Simulation summary

- Hg4Zn2S3Te3 (P3m1): Stillinger-Weber (force field) single-crystal elastic constant C44 19.44 GPa, polycrystalline Poisson's ratio ν (Hill average) 0.345, isotropic aggregate V$_P$ 3.448 km/s, transverse elastic wave velocity in the polycrystal 1.676 km/s, Debye temperature from elastic constants 186.0 K
- La$_4$Ti$_3$O$_{12}$ (lanthanum titanium oxide) (R-3): DFT-PBEsol volume 12.1 Å³ per atom; vs experiment: volume 12.33 Å³/atom (diffraction)
- HfZrVTe$_6$ (hafnium zirconium vanadium telluride) (Cm), FM: HSEsol maximum spin magnetic moment on a single atom 1.975 Bohr magnetons
- SnGe3Pb6 (I-4m2): DFT-r2SCAN electronic DOS in a window of about ±0.2 eV centered on the Fermi energy 0.198 states/eV per atom